SnCr7 [Pm-3]
functional: r²SCAN
average DOS within approximately ±0.2 eV of the Fermi level: 1.003 states/eV per atom

FeY2O4 [I4/mmm]
functional: r²SCAN
magnetic moment per atom: 0.48 μ_B/atom

HfAg3F7 [Cm]
functional: GGA-PBEsol
ΔH_f: -2.24 eV per atom

WZ indium phosphide
functional: HSE
calculated lowest direct bandgap: 1.474 eV
hole eff. mass (directional harmonic avg.): 0.228 m0
experiment: InP (P63mc): band gap 1.42 eV (nanostructure, 300 K, photoluminescence), hole mass 0.25 m_e (nanostructure, in the basal plane, magneto-photoluminescence up to 29 T)

CdMgS2 [Cm]
functional: PET-OMat-S (machine-learned potential)
mean atomic volume: 24.6 Å³ per atom

Co4CaSrAs4 [I422]
functional: PET-OMat-S (machine-learned potential)
remark: doubtful: it relaxed to a cell whose proportions differ from the given one's by over 8%
mean atomic volume: 18.5 Å³ per atom

KScS2 [P63/mmc]
functional: SevenNet-l3i5 (machine-learned potential)
mean atomic volume: 23.2 Å³ per atom
experiment: KScS2 (R-3m): volume 22.76 Å³/atom (292 K, diffraction)

fluorite titanium dioxide
functional: PET-OMat-S (machine-learned potential)
mean atomic volume: 9.4 Å³ per atom
experiment: TiO2 (P42/mnm): volume 10.39 Å³/atom (diffraction)